DFT results

Crystal  Symmetry  Case  Method  Remark  Result  measured
orthorhombic Cl2 N1 P1  No. 36  -  rev-vdW-DF2  -  volume per atom 22.7 A^3/atom  Cl2 N1 P1 (Pnma): volume = 23.65 Å³/atom (diffraction)
Cs2Pb2AsP  R3m  1 + 1 superlattice  WC  doubtful: it includes the strain energy of another functional's geometry  formation energy from the elements -0.31 eV/atom  -